DFT results

Q: What does AM05 give for rhombohedral IrAuCu₂ (space group R3m, #160) (remark: doubtful: it includes the strain energy of another functional's geometry)?
A: The E_f is 0.15 eV/atom.

Q: What does r2SCAN+SOC give for cubic MgRuIrAl (space group F4̄3m, #216)?
A: The volume per atom is 13.9 Å3/atom.

Q: What does MACE-MPA-0 (machine-learned potential) give for tetragonal Hf₂CuAs₄ (space group P4̄m2, #115)?
A: The bulk modulus B0 is 121 GPa.

Task: estimate the r2SCAN+rVV10 result for trigonal Sn₃HgPb₂S₆ (space group P3̄1m, #162).
Answer: DOS near EF (about ±0.4 eV) 0.227 states/eV per atom

Q: What does r²SCAN give for D022 TaAl3 (space group I4/mmm)?
A: The E_f is -0.37 eV/atom.
Experiment gives it a formation enthalpy of -95.3 kJ/mol (298 K, Knudsen effusion mass spectrometry).

Q: What does r2SCAN+D3(BJ) give for D022 VPt₃?
A: The volume per atom is 14.5 Å3/atom.
Measurements on it find a volume of 14.36 Å³/atom (diffraction).

Task: estimate the PET-OMat-S (machine-learned potential) result for Rb2CAs2 (space group C2/m).
Answer: min. optical phonon freq. at Γ (imag. as negative) 14.87 1/cm

Q: What does r2SCAN+rVV10 give for triclinic P₄SeS (space group P1̄, #2)?
A: The unit-cell parameter a is 5.724 Å, the lattice constant b is 6.492 Å, the c-axis lattice parameter is 7.996 Å, the mass per unit volume is 2.820 g cm⁻³ and the average nearest-neighbor distance ⟨dNN⟩ is 2.208 Å.